Sb4O5Br2 [#14], neutral H at an interstitial site (H(i)), supercell of 44 atoms
functional: HSE06
computed max. energy gap near E_F: 2.922 eV
computed HOMO-LUMO gap: 0.000 eV
expt.: undoped Sb4O5Br2 (P21/c): band gap = 3.4 eV (powder, UV-vis absorption edge)

strontium yttrium oxide (SrY2O4) [#141]
functional: r²SCAN
computed max. energy gap near E_F: 4.340 eV
computed HOMO-LUMO gap: 4.340 eV
expt.: SrY2O4 (Pnma): band gap = 6.1 eV (vacuum-ultraviolet reflectance)